formula & space group & case & functional & remark & result & measured \\
\hline
HgZnSe2 & P3m1 & +1% uniaxial strain along [0001] & Stillinger-Weber (force field) & without LO-TO splitting & highest zone-center phonon 315 cm-1 & - \\
FeCoNi & P3m1 & +0.5% biaxial strain in the (0001) plane & MEAM (force field) & - & volume 11.4 Å³/atom & - \\
TiGa & P4/nmm & - & SCAN & - & density of states within about 0.2 eV of the Fermi level 0.864 states/eV per atom; mean Fermi velocity 2.720 10⁵ m/s & - \\
klockmannite CuSe & P63/mmc & -2.4% biaxial strain in the (0001) plane & DFT-LDA & - & density of states within about 0.4 eV of the Fermi level 0.274 states/eV per atom; energy relative to the unstrained cell 17.05 meV/atom; mean in-plane stress, positive in tension -6.242 GPa & - \\
Ta$_{2}$Si$_{2}$CGe$_{3}$ & Cmm2 & under 8 GPa & DFT (PBE) & - & density of states within about 0.4 eV of the Fermi level 0.398 states/eV per atom & - \\
LaScAl$_{2}$O$_{6}$ & P4/mmm & under 20 GPa & DFT (PBE) & - & lattice constant a 3.638 Å; lattice constant c 7.253 Å; density 5.776 g/cm³; mean distance to the nearest neighbour 1.950 Å; shortest distance from O to its first shell of neighbours 1.760 Å; longest distance from O to its first shell of neighbours 1.866 Å & - \\
CdZnS$_{2}$ & P3m1 & +1% [11$\bar{2}$0] uniaxial strain & PW91 & - & electron effective mass 0.15 m_e & - \\
In$_{3}$GaAs$_{4}$ & R3m & - & PET-OMat-S (machine-learned potential) & - & formation energy -0.24 eV/atom & - \\
LaRu$_{3}$Si$_{2}$ & P6/mmm & (10$\bar{1}$0) biaxial strain, ε = +1% & r2SCAN meta-GGA & - & density of states within about 0.2 eV of the Fermi level 0.880 states/eV per atom & - \\
HfSTe & - & 2D form, in-plane ε$_{xx}$ = ε$_{yy}$ = +1.2% & r2SCAN meta-GGA & doubtful & electron affinity 4.60 eV & - \\
TlInP$_{2}$ & R3m & (11$\bar{2}$0) biaxial strain, ε = -1% & MACE-MPA-0+D3(BJ) (machine-learned potential) & - & energy relative to the unstrained cell 1.612 meV/atom; mean in-plane stress, positive in tension -0.969 GPa & - \\
SiAs$_{2}$O$_{7}$ & P6$_{3}$/m & in the SiP$_{2}$O$_{7}$ lattice & DFT (PBEsol) & - & mean distance to the nearest neighbour 1.694 Å; mean distance from the As site to its 4 nearest neighbours 1.688 Å & - \\
diamond-cubic Ge & Fd-3m & - & GFN1-xTB (tight binding) & - & Vickers hardness (empirical estimate) 4.998 GPa; longitudinal speed of sound in a polycrystal 4.790 km/s; transverse speed of sound in a polycrystal 2.587 km/s; elastic Debye temperature 296.4 K & Knoop hardness 7.65 GPa, longitudinal speed of sound 5400 m/s (low frequency), transverse speed of sound 3.1 km/s (293 K), Debye temperature 374 K \\
Ti$_{4}$Nb$_{4}$Si$_{5}$Ge$_{3}$ & Pm & uniaxial ε_[100] = +1.5%, ε$_{⊥}$ = 0 & DFT (PBE) & - & density of states within about 0.4 eV of the Fermi level 0.558 states/eV per atom & - \\
PdCu3 & Pm-3m & on the lattice of AuCu3 & DFT (PBE) & - & mean distance to the nearest neighbour 2.684 Å; mean distance from the Pd site to its 12 nearest neighbours 2.684 Å & - \\
LaCuOTe & P4/nmm & +4.5% shear strain between [110] and [001] & DFT (PBE) & - & mean distance to the nearest neighbour 2.534 Å; shortest distance from Cu to its first shell of neighbours 2.657 Å; longest distance from Cu to its first shell of neighbours 3.266 Å & - \\
Sn (elemental tin) & Immm & - & DFT (PBE) & - & density of states within about 0.4 eV of the Fermi level 0.558 states/eV per atom; energy relative to the β-tin structure 19.61 meV/atom & - \\
stannite CNTS & - & - & DFT (PBE) & - & calculated band gap 0.00 eV & Cu2NiSnS4 (phase not stated): optical gap 1.35 eV (direct, Cu-rich and Ni-poor film, Tauc plot) \\
AgCuIn2 & Pmm2 & at 4 GPa & DFT-LDA & - & density of states within about 0.2 eV of the Fermi level 0.264 states/eV per atom; mean Fermi velocity 9.595 10⁵ m/s & - \\
Mo6PtAl & P-4m2 & +1.5% uniaxial strain along [100] & DFT (PBEsol) & - & lattice constant c 9.872 Å; density 10.88 g/cm³; mean distance to the nearest neighbour 2.531 Å; shortest distance from Pt to its first shell of neighbours 2.757 Å; longest distance from Pt to its first shell of neighbours 2.799 Å; mean transverse strain -0.333 % & - \\
Hf$_{2}$TiMoC$_{4}$ & C2/m & uniaxial ε_[010] = -1.5%, ε$_{⊥}$ = 0 & WC & - & density of states within about 0.2 eV of the Fermi level 0.347 states/eV per atom & - \\
cuprite (red copper oxide) & - & +4.5% [001]/[110] shear strain & rigid-ion Morse (force field) & - & energy relative to the unstrained cell 1.641 meV/atom; shear stress 0.915 GPa & - \\
Sn$_{3}$Si$_{5}$ & R3m & - & GFN1-xTB (tight binding) & - & volume 25.7 Å³/atom & - \\
In$_{3}$GaSe$_{4}$ & I$\bar{4}$2m & - & r2SCAN meta-GGA & - & calculated smallest direct gap 0.181 eV & - \\